Simulation summary

Task: estimate the PBE result for rhombohedral CdTe2Zn (R3m, #160) (biaxially strained by -3.6% in the (0001) plane, cell otherwise fixed).
Answer: average nearest-neighbor distance 2.669 angstrom, minimum distance from Cd to its nearest neighbors 2.768 angstrom and maximum first-shell bond length around cadmium 2.795 angstrom

Q: What does r2SCAN give for H2ZnSO5 (P-1) (-2.4% biaxial strain in the (100) plane)?
A: The cell volume per atom is 9.4 Å³/atom.
Experiment gives unstrained H2ZnSO5 (C2/c) a volume of 9.83 Å³/atom (diffraction).

Task: estimate the PBEsol result for monoclinic Ge3MoSi3W2 (Cm, #8) ([001] axis strained uniaxially by +0.75%).
Answer: a 8.007 angstrom, b 4.598 angstrom, lattice constant c 8.043 angstrom, crystallographic density Dx 9.943 g/cc, average nearest-neighbor distance 2.622 angstrom and minimum distance from W to its nearest neighbors 2.612 angstrom

Q: What does LAK give for orthorhombic Si7Sn (Amm2, #38) (under biaxial strain of -1% in the (001) plane)?
A: The calculated lowest direct band-gap energy E_dir is 0.840 eV.

Task: estimate the LDA result for orthorhombic lead metastannate (Amm2, #38).
Answer: cell volume per atom 13.3 Å³/atom
Experiment gives PbSnO3 (Fd-3m) a volume of 15.39 Å³/atom (diffraction).

Q: What does PBE give for orthorhombic titanium monosilicide (Cmmm, #65) (under biaxial strain of +4.5% in the (001) plane)?
A: The a is 3.807 angstrom, the b is 4.418 angstrom, the lattice constant c is 3.659 angstrom, the crystallographic density Dx is 4.099 g/cc, the average nearest-neighbor distance is 2.640 angstrom and the minimum distance from Ti to its nearest neighbors is 2.640 angstrom.
Experiment gives unstrained TiSi (orthorhombic, Pnma) a density of 4.32 g/cm³ (theoretical density).

Task: estimate the PET-MAD-S 1.6 (machine-learned potential) result for hexagonal cadmium(II) telluride (P63/mmc, #194).
Answer: formation energy per atom -0.45 eV atom⁻¹
In the lab, CdTe (F-43m) shows a formation enthalpy of -92.5 kJ/mol (single crystal, 298 K).

Task: estimate the HSE06@PBE result for a 2D form of SSeW (in-plane εxx = εyy = +0.8%).
Answer: calculated VBM–CBM gap 2.05 eV

Task: estimate the r2SCAN result for a 2D form of Ga5InTe6 (in-plane εxx = εyy = -2.4%).
Answer: ionization potential (IP) 5.08 eV

Task: estimate the PBE+D3(BJ) result for Mo2SSe3 (P3m1).
Answer: directional harmonic mean hole mass ⟨1/mh*⟩⁻¹ 0.889 m0

Q: What does PBEsol give for tetragonal CsMn2P2 (I4/mmm, #139) (spin-paired calculation)?
A: The a is 3.838 angstrom, the lattice constant c is 13.90 angstrom, the crystallographic density Dx is 4.943 g/cc and the average nearest-neighbor distance is 2.482 angstrom.
In the lab, CsMn2P2 (I4/mmm) shows a = 4.074, c = 14.12 Å (10 K, X-ray powder diffraction).

Q: What does RPBE give for cubic BaCaHfO6Ti (F-43m, #216)?
A: The cell volume per atom is 13.7 Å³/atom.

Q: What does rev-vdW-DF2 give for tetragonal O6PbSn5 (P4mm, #99) (under biaxial strain of +3% in the (001) plane)?
A: The strain along the (001) plane normal is -2.872 %.

Q: What does EAM (force field) give for AgAl4 (I4/mmm)?
A: The cell volume per atom is 16.6 Å³/atom.

Task: estimate the GLLB-SC result for hexagonal InO3Sc (P63/mmc, #194).
Answer: calculated lowest direct band-gap energy E_dir 4.709 eV

Task: estimate the PBEsol+D3(BJ) result for a 2D form of aluminium monoselenide (uniaxial strain of +1.5% parallel to the shortest primitive vector, no Poisson relaxation).
Answer: directional harmonic mean hole mass ⟨1/mh*⟩⁻¹ 0.805 m0, strain-induced change in total energy 1.300 meV atom⁻¹ and σ2D (uniaxial, tensile positive) 0.646 N/m

Q: What does SevenNet-l3i5 (machine-learned potential) give for rhombohedral AlLu2O6Sc (R3, #146)?
A: The modulus of rigidity (Hill average) is 75.67 GPa, the polycrystalline Young's modulus (Hill) is 197.7 GPa, the C11 is 299.1 GPa, the C12 is 147.1 GPa, the C13 is 105.6 GPa and the C33 is 236.3 GPa.

Task: estimate the PBE+D3(BJ) result for trigonal S4SnV (P3m1, #156) (spin-polarized, FM).
Answer: formation energy per atom -0.65 eV atom⁻¹

Task: estimate the LDA (VWN) result for CoAl (R-3m) (+1% biaxial strain in the (0001) plane).
Answer: calculated VBM–CBM gap 0.00 eV
Experiment gives unstrained CoAl (Pm-3m) a band gap of 0 eV (metallic, no gap).

Q: What does HSE06@PBE give for a 2D form of thallium monobromide?
A: The calculated VBM–CBM gap is 3.79 eV.

Q: What does RPBE give for tetragonal lithium hexafluoromanganate(IV) (P42/mnm, #136) (under biaxial strain of -1.6% in the (001) plane)?
A: The magnetization M is 0.33 Bohr magnetons per atom.

Task: estimate the PBE result for tetragonal Hf3O8Zr (I-42m, #121) (biaxially strained by +2% in the (001) plane, cell otherwise fixed).
Answer: average nearest-neighbor distance 2.081 angstrom, minimum distance from O to its nearest neighbors 2.075 angstrom and maximum first-shell bond length around oxygen 2.100 angstrom

Q: What does PBEsol give for rhombohedral FeMn3Si4 (R3, #146) (shear strain of +3% between the [1-100] and [11-20] directions)?
A: The density of electronic states g(E) within roughly 0.2 eV on either side of the Fermi level is 0.768 states/eV per atom, the spin polarization near EF is -38.41 %, the largest on-site spin moment is 0.812 Bohr magnetons, the strain-induced change in total energy is 4.624 meV atom⁻¹ and the shear stress is 4.480 GPa.

Q: What does SevenNet-l3i5 (machine-learned potential) give for hexagonal BiFe3GaY (P-6m2, #187) (remark: not the ground state)?
A: The cell volume per atom is 19.0 Å³/atom.